Calculated properties

PBEsol predicts that CdHgS2 (space group Cm) (-1% uniaxial strain along [100]) has a theoretical bandgap of 0.25 eV.

PBE gives WVO4 (space group Cmmm) (-2.4% uniaxial strain along [100]) a mean atomic volume of 10.7 Å3/atom.

PBEsol predicts that IrNiPt2Si4 (space group Pm, #6) (+0.5% biaxial strain parallel to (010)) has a mean atomic volume of 14.0 Å3/atom.

When Ge (Fd-3m) at ambient pressure is measured, the volume is 22.63 Å³/atom (298 K, diffraction). PBE gives diamond-cubic Ge (space group Fd-3m) (at 8 GPa) a mean atomic volume of 21.6 Å3/atom.

PBEsol gives Cd2Pd (space group I4/mcm, #140) a ΔEf of -0.25 eV per atom.

PBEsol gives YScInN3 (space group C2/m) (at 8 GPa) an effective mass of electrons of 0.39 m_0.

revPBE gives antiperovskite Fe3GaN (space group Pm-3m, #221) (AFM stacking of FM (111) layers) a magnetization M of 0.00 μB/atom.

LDA gives PbTe3Ti (space group Amm2, #38) a ΔEf of -0.27 eV per atom.

HSE03 predicts that O6Pb2RuTa (space group Pmm2, #25) has a highest spin magnetic moment among all atomic sites of 0.765 μB.

PBE gives N5Nb2Zr3 (space group R-3m, #166) a mean atomic volume of 11.6 Å3/atom.

PET-OMAD-S (machine-learned potential) gives Mg5Se2Te3 (space group R3m) a mean atomic volume of 30.3 Å3/atom.

PET-OMAD-S (machine-learned potential) gives Ga5TiV (space group Pmc21, #26) (-1% biaxial strain parallel to (010)) a mean atomic volume of 15.2 Å3/atom.

r2SCAN+rVV10 gives ordered PtRuGe0.5Si0.5 (space group R3m, #160) a mean atomic volume of 15.3 Å3/atom.

PBEsol gives Ni6PdPt (space group P4/mmm, #123) (+1.12% shear, axes [001] and [110]) a D(E) averaged from about 0.2 eV below to about 0.2 eV above EF of 1.577 states/eV per atom, a near-EF spin polarization of -68.58 %, a highest spin magnetic moment among all atomic sites of 0.771 μB, an E(ε) − E(0) of 0.633 meV per atom and a σ_shear of 1.561 GPa.

PBEsol predicts that Au5PdSn6 (space group P-3m1, #164) has a mean atomic volume of 22.0 Å3/atom.

PBE+D3(BJ) gives CuAu-ordered In0.5Ga0.5Sb (space group P-4m2, #115) a mean atomic volume of 32.4 Å3/atom.

PBE gives ordered W0.75Mo0.25O3 (space group Pmm2, #25) (+0.8% uniaxial deformation along [010]) an E(ε) − E(0) of 0.565 meV per atom and a uniaxial tensile stress (negative in compression) of 1.682 GPa.

When AlN (P63mc) is measured, the volume is 10.43 Å³/atom (diffraction). rSCAN gives wurtzite AlN (space group P63mc, #186) a mean atomic volume of 10.3 Å3/atom.

PBEsol predicts that Br2IRb (space group P4/mmm, #123) (remark: doubtful) has a hole eff. mass (directional harmonic avg.) of 0.145 m_0.

PET-MAD-S 1.6 (machine-learned potential) predicts that ordered Sn0.25Si0.25Ge0.5 (space group P-4m2, #115) (+3.6% uniaxial deformation along [001]) has an E(ε) − E(0) of 7.251 meV per atom and a uniaxial tensile stress (negative in compression) of 2.646 GPa.

HSE06 predicts that InVC2 (space group P63mc) has a theoretical bandgap of 1.21 eV.

Experimentally, Mg0.5Zn0.5O (alloy) has a band gap of 4.5 eV (film, metastable solid solution). HSE06@PBE predicts that ordered Mg0.5Zn0.5O (space group C2/m, #12) has a theoretical bandgap of 3.93 eV.

HSE06@PBE gives GaAlAs2 (space group Cm) (-0.8% uniaxial strain along [100]) a theoretical bandgap of 1.86 eV.

Experiment gives unstrained NbRh (Pmma) a volume of 15.25 Å³/atom (diffraction). CHGNet 0.3.0 (machine-learned potential) gives NbRh (space group Pmma, #51) (-1% uniaxial deformation along [010]) a mean atomic volume of 16.1 Å3/atom.

PBEsol0 gives ordered Li4Si0.5Ge0.5O4 (space group Amm2, #38) a theoretical bandgap of 6.98 eV.

MACE-MPA-0 (machine-learned potential) predicts that ordered W0.125Mo0.875 (space group P2/m, #10) (+1.6% equibiaxial strain in (100), other strain components zero) has an E(ε) − E(0) of 16.27 meV per atom and an average in-plane stress (σxx + σyy)/2 (tensile > 0) of 9.857 GPa.

PBE gives Co2NiPd (space group Pmm2, #25) a density ρ of 9.636 g cm⁻³, an average nearest-neighbor distance ⟨dNN⟩ of 2.517 Å, a cell parameter a of 2.616 Å, a unit-cell parameter b of 4.179 Å, a c lattice constant of 4.460 Å and a mean bond length between the Pd site and its 12 nearest neighbours of 2.596 Å.

LDA predicts that cubic HfO3Sr (space group Pm-3m, #221) (under 9 GPa pressure) has an effective mass of electrons of 0.45 m_0.

CHGNet 0.3.0+D3(BJ) (machine-learned potential) gives 2H-Se2W (space group P63/mmc, #194) (+3% uniaxial deformation along [11-20], cell otherwise fixed) a min. optical phonon freq. at Γ (imag. as negative) of 12.70 cm-1.

PBEsol gives ordered Sn0.5Si2.5Ge2C (space group Pm, #6) (remark: doubtful) a D(E) averaged from about 0.4 eV below to about 0.4 eV above EF of 0.213 states/eV per atom.

PET-OMAD-S (machine-learned potential) predicts that Al2NP (space group P3m1, #156) (remark: without LO-TO splitting) has a maximum zone-center phonon frequency (no LO-TO splitting) of 658 cm-1.

PBEsol predicts that NiNbO4 (space group Immm) (on the lattice of FeNbO4) has a D(E) averaged from about 0.4 eV below to about 0.4 eV above EF of 0.457 states/eV per atom and a highest spin magnetic moment among all atomic sites of 0.631 μB.